Calculated properties

monoclinic AlTaO₄ [P2₁/c, no. 14], at 300 K / r2SCAN meta-GGA / a-axis lattice thermal conductivity: 7.9 W m-1 K-1 / b-axis lattice thermal conductivity: 8.1 W m-1 K-1 / κL along c: 11 W m-1 K-1; vs experiment: AlTaO4 (C2/m): thermal conductivity = 3.9 W/(m K) (polycrystal, 94.5% dense, 298 K, laser flash with DSC heat capacity)
hexagonal Sm₃FeAlS₇ [P6₃, no. 173], at 300 K / r2SCAN meta-GGA / κL: 0.67 W m-1 K-1 / lattice thermal conductivity κ_pure of isotopically pure material: 0.67 W m-1 K-1 / lattice thermal conductivity at a crystallite size of 100 nm: 0.59 W m-1 K-1 / lattice thermal diffusivity αL: 0.38 mm²/s / ρc_v: 1.76 MJ/(m³ K) / anharmonic linewidth/frequency (heat-capacity-weighted, %): 7.2
rhombohedral Sr₆InCr(BO₃)₆ [R3̄, no. 148], at 300 K / r2SCAN+U / κL: 2.8 W m-1 K-1 / lattice thermal conductivity κ_pure of isotopically pure material: 2.8 W m-1 K-1 / lattice thermal conductivity at a crystallite size of 100 nm: 2.1 W m-1 K-1 / lattice thermal diffusivity αL: 1.2 mm²/s / ρc_v: 2.33 MJ/(m³ K) / anharmonic linewidth/frequency (heat-capacity-weighted, %): 2.1
Mg2Ga2Se4S [P-3m1], at 300 K / r2SCAN+rVV10 / a-axis lattice thermal conductivity: 6.4 W m-1 K-1 / b-axis lattice thermal conductivity: 6.4 W m-1 K-1 / κL along c: 1.0 W m-1 K-1
orthorhombic Ni₂NbBO₆ [Pnma, no. 62], at 300 K / r2SCAN+U / κL: 9.5 W m-1 K-1 / lattice thermal conductivity κ_pure of isotopically pure material: 9.7 W m-1 K-1 / lattice thermal conductivity at a crystallite size of 100 nm: 5.4 W m-1 K-1 / lattice thermal diffusivity αL: 3.3 mm²/s / ρc_v: 2.90 MJ/(m³ K) / anharmonic linewidth/frequency (heat-capacity-weighted, %): 1.4
orthorhombic CaTiN₂ [Pmmn, no. 59], at 600 K / r2SCAN meta-GGA / a-axis lattice thermal conductivity: 3.8 W m-1 K-1 / b-axis lattice thermal conductivity: 4.9 W m-1 K-1 / κL along c: 3.8 W m-1 K-1
tetragonal HfZrO₄ [I4₁md, no. 109], at 300 K / r2SCAN meta-GGA / a-axis lattice thermal conductivity: 13 W m-1 K-1 / b-axis lattice thermal conductivity: 13 W m-1 K-1 / κL along c: 19 W m-1 K-1
buckhornite (Pb₂BiAuTe₂S₃), at 300 K / r2SCAN+rVV10 (remark: metallic, and in good metals electrons carry most of the heat; the lattice part leaves out scattering by electrons, so may be too high) / a-axis lattice thermal conductivity: 1.9 W m-1 K-1 / b-axis lattice thermal conductivity: 1.2 W m-1 K-1 / κL along c: 0.39 W m-1 K-1
tetragonal RbCaAs [P4/nmm, no. 129], at 300 K / r2SCAN+rVV10 / κL: 1.8 W m-1 K-1 / lattice thermal conductivity κ_pure of isotopically pure material: 1.9 W m-1 K-1 / lattice thermal conductivity at a crystallite size of 100 nm: 1.5 W m-1 K-1 / lattice thermal diffusivity αL: 1.6 mm²/s / ρc_v: 1.16 MJ/(m³ K) / anharmonic linewidth/frequency (heat-capacity-weighted, %): 2.9
rhombohedral GaAlF₆ [R3̄, no. 148], at 300 K / r2SCAN meta-GGA / κL: 12 W m-1 K-1 / lattice thermal conductivity κ_pure of isotopically pure material: 12 W m-1 K-1 / lattice thermal conductivity at a crystallite size of 100 nm: 9.0 W m-1 K-1 / lattice thermal diffusivity αL: 4.3 mm²/s / ρc_v: 2.90 MJ/(m³ K) / anharmonic linewidth/frequency (heat-capacity-weighted, %): 1.5
orthorhombic SrAlB₃O₇ [Cmme, no. 67], at 600 K / r2SCAN meta-GGA / κL: 6.3 W m-1 K-1 / lattice thermal conductivity κ_pure of isotopically pure material: 6.3 W m-1 K-1 / lattice thermal conductivity at a crystallite size of 100 nm: 5.1 W m-1 K-1 / lattice thermal diffusivity αL: 1.6 mm²/s / ρc_v: 3.89 MJ/(m³ K) / anharmonic linewidth/frequency (heat-capacity-weighted, %): 2.6
hexagonal AgCuGa₂O₄ [P6̄m2, no. 187], at 600 K / r2SCAN meta-GGA / κL: 9.7 W m-1 K-1 / lattice thermal conductivity κ_pure of isotopically pure material: 9.8 W m-1 K-1 / lattice thermal conductivity at a crystallite size of 100 nm: 7.0 W m-1 K-1 / lattice thermal diffusivity αL: 2.9 mm²/s / ρc_v: 3.38 MJ/(m³ K) / anharmonic linewidth/frequency (heat-capacity-weighted, %): 3.8